DFT results

MgGeO<sub>2</sub> (space group #156) was studied in DFT (LDA), where its formation energy equals -1.99 eV per atom.
Within PET-OMat-S (machine-learned potential), InSc5N6 (space group R32) is found to have a formation energy of -1.53 eV per atom.
Within DFT-r2SCAN, Zn2STe (space group Cm) is found to have a formation energy of -0.70 eV per atom.
Within MACE-MPA-0 (machine-learned potential), TiVFe<sub>2</sub> (space group #123) is found to have a formation energy of -0.27 eV per atom.
Within DFT-PBEsol, K<sub>3</sub>NaCrCl<sub>6</sub> (space group #166) is found to have a formation energy of -1.63 eV per atom.
LaOs<sub>3</sub>Sn<sub>2</sub> (space group #191) was studied in PET-OMat-S (machine-learned potential), where its formation energy equals 0.14 eV per atom.
Within PBE+U, LiCoSnO<sub>4</sub> (space group #74) is found to have a formation energy of -1.89 eV per atom.
Within PBE+D4, CaIn<sub>2</sub>Si<sub>2</sub> (space group #99) is found to have a formation energy of 0.07 eV per atom.
Within DFT-PBEsol, La<sub>2</sub>MgSnO<sub>6</sub> (space group #123) is found to have a formation energy of -2.77 eV per atom.
PbGe<sub>3</sub>Te<sub>4</sub> (space group #65) was studied in MACE-MPA-0 (machine-learned potential), where its formation energy equals -0.15 eV per atom.
BaMnPBi (space group #139) was studied in revPBE (remark: doubtful: it includes the strain energy of another functional's geometry), where its formation energy equals -0.62 eV per atom.
ScBN<sub>2</sub> (space group #8) was studied in PBE+D3(BJ), where its formation energy equals -0.78 eV per atom.
Within DFT (LDA), zinc germanium dinitride (ZnGeN<sub>2</sub>) (space group #187) (remark: doubtful: it includes the strain energy of another functional's geometry) is found to have a formation energy of 0.46 eV per atom.
CoRuSn<sub>4</sub> (space group #123) was studied in DFT-PBE (remark: doubtful: it includes the strain energy of another functional's geometry), where its formation energy equals -0.01 eV per atom.
Within PBE+D3(BJ)-ATM, YOBiS<sub>2</sub> (space group #129) is found to have a formation energy of -1.85 eV per atom.
eta-AuSn<sub>4</sub> (space group #68) was studied in SCAN (remark: doubtful: it includes the strain energy of another functional's geometry), where its formation energy equals -0.04 eV per atom. Experimentally, AuSn4 (Aea2) has a formation enthalpy of -39.5 kJ/mol (by solution calorimetry).
Within DFT (LDA), aluminium antimonide (AlSb) (space group #119) is found to have a formation energy of 0.05 eV per atom. When AlSb (F-43m) is measured, the formation enthalpy is -50.4 kJ/mol, or -0.261 eV/atom (298 K).
ScB12 (space group Fm-3m) was studied in rSCAN, where its formation energy equals -0.23 eV per atom.
Within vdW-DF-C09, AlBN<sub>2</sub> (space group #187) (remark: doubtful: it relaxed to a cell whose proportions differ from the given one's by over 8%) is found to have a formation energy of -0.69 eV per atom.
Within rev-vdW-DF2, BaPbF<sub>4</sub> (space group #129) is found to have a formation energy of -3.17 eV per atom.
TaMoN<sub>2</sub> (space group #156) was studied in DFT-r2SCAN (remark: doubtful: it includes the strain energy of another functional's geometry), where its formation energy equals -0.57 eV per atom.
Ti<sub>3</sub>Al<sub>4</sub> (space group #12) was studied in DFT-PBE (remark: doubtful: it includes the strain energy of another functional's geometry), where its formation energy equals -0.26 eV per atom.
Within DFT-PBEsol, FeCoPtNi (space group Pmmm) (remark: doubtful: it includes the strain energy of another functional's geometry) is found to have a formation energy of -0.12 eV per atom.
Ruddlesden–Popper Ba<sub>3</sub>Zr<sub>2</sub>O<sub>7</sub> was studied in LAK (remark: doubtful: it includes the strain energy of another functional's geometry), where its formation energy equals -3.52 eV per atom.